Calculated properties

With GGA-PBEsol, we obtain for AlB2-type B2Zr (remark: doubtful: two programs disagree under PBEsol) a c-axis resistivity due to electron-phonon scattering at 300 K of 5.616 micro-ohm cm. When it is measured, the resistivity is 9.2 μΩ cm (hexagonal).
Calculations on InGa3Al2N6 (Cm) with GGA-PBEsol yield an average electron effective mass of 0.18 m0.
Calculations on AgAlSiSe4 (I-4) with GGA-PBEsol yield a Debye temperature (elastic) of 220.2 K.
With GGA-PBEsol, we obtain for CdHg4S5 (Imm2) (remark: doubtful) a lattice thermal conductivity (κxx + κyy + κzz)/3 at 300 K of 1.129 W/mK and an average lattice thermal conductivity of the isotopically pure crystal at 300 K of 1.133 W/mK.
Calculations on Sr2ZrPbO6 (P21/c) with rSCAN (remark: doubtful: it includes the strain energy of another functional's geometry) yield an E_form of -2.82 eV per atom.
With GGA-PBEsol, we obtain for AsGa2In3Sb4 (R3m) (remark: without LO-TO splitting) an ω_max(Γ) of 234 1/cm.
Calculations on beta-V2O5 (P21/m) (+2.4% biaxial strain in the (001) plane) with rVV10 yield an E_strained − E_unstrained of 8.825 meV per atom and an average in-plane stress (σxx + σyy)/2 (tensile > 0) of 4.765 GPa.
Calculations on CuGa2Ti (P4/mmm) with BLYP yield a calculated band gap of 0.00 eV.
With AM05, we obtain for PRhZr2 (Amm2) an average volume per atom of 17.2 A^3/atom.
With LDA+U, we obtain for SrZnO2 (R-3m) an average volume per atom of 17.5 A^3/atom. In the lab, SrZnO2 (Pnma) shows a volume of 13.90 Å³/atom (diffraction).
Calculations on AgIr2Sn2 (P-3m1) with SOGGA11 yield an E_form of -0.14 eV per atom.
With DD-r2SCANH, we obtain for MgO2 (Cmcm) a calculated Eg (direct) of 7.001 eV. When MgO2 (Pa-3) is measured, the optical gap is 4.41 eV (nanostructure, UV-Vis absorption).